Simulation summary

According to r2SCAN, Na2Cu4S3 (C2/m) has a lattice constant a of 15.96 Å, a lattice constant b of 3.798 Å, a lattice constant c of 10.20 Å, a density of 4.478 g/cm³, a mean distance to the nearest neighbour of 2.402 Å and a β of the conventional cell of 107.9 °. Experimentally, it has a = 15.63, b = 3.86, c = 10.33 Å (diffraction, on the paper's own axes) and a density of 4.45 g/cm³ (Ag4K2S3 type, single crystal, directly measured density).

At the PBEsol level, W<sub>2</sub>MoSi<sub>6</sub> (I4/mmm) shows a formation energy of -0.50 eV/atom.

According to PBE, Mg3HgF8 (C2/m) has a formation energy of -2.97 eV/atom.

According to PBEsol, Ta<sub>3</sub>CN<sub>2</sub> (Imm2) (+1.12% shear strain between [001] and [100]) has a mean distance to the nearest neighbour of 2.085 Å, a shortest distance from Ta to its first shell of neighbours of 2.036 Å and a longest distance from Ta to its first shell of neighbours of 2.191 Å.

According to PBEsol, CuCr2O4 (Fd-3m) has a volume of 10.0 Å³/atom. Experimentally, CuCr2O4 (I41/amd) has a volume of 10.10 Å³/atom (293 K, diffraction).

According to BLYP, rock-salt hafnium mononitride has a volume of 12.1 Å³/atom. As measured, it has a volume of 11.53 Å³/atom (diffraction).

According to HSE06@PBE, Li<sub>2</sub>SrNb<sub>2</sub>O<sub>7</sub> (I4/mmm) has a calculated smallest direct gap of 3.969 eV.

At the PBEsol level, Cs3RbLi2In2F12 (R3m) shows a volume of 16.4 Å³/atom.

At the HSE06 level, ordered Al<sub>0.2</sub>Sc<sub>0.8</sub>N (R-3m) shows a calculated smallest direct gap of 2.462 eV.

At the PBEsol level, rutile-type nickel(II) fluoride shows a bulk modulus of 126 GPa. When it is measured, the bulk modulus is 120.7 GPa (adiabatic).

According to LDA, hexagonal lanthanum oxysulfide (P-3m1) (+6.75% shear strain between [11-20] and [1-100]) has an energy relative to the unstrained cell of 13.46 meV/atom and a shear stress of 3.338 GPa.

At the PBE level, PdAuPb4Sb4 (C222) shows a density of states within about 0.2 eV of the Fermi level of 0.503 states/eV per atom.

At the PBE+D3(BJ) level, WSSe (Cm) (+1.5% uniaxial strain along [010]) shows a calculated smallest direct gap of 1.430 eV. Experiment gives WSSe (alloy, P63/mmc) an optical gap of 1.77 eV (1 layer, micro-photoluminescence peak).

At the optB88-vdW level, VMo3S8 (Imm2) shows a formation energy of -1.07 eV/atom.

At the PBEsol level, ordered In<sub>0.5</sub>Ga<sub>0.5</sub>AlO<sub>3</sub> (R3) shows a calculated band gap of 3.04 eV.

At the LDA level, Nb<sub>2</sub>MnFe (P4/mmm) (on the lattice of V2MnFe) shows a magnetic moment of 0.00 μB/atom.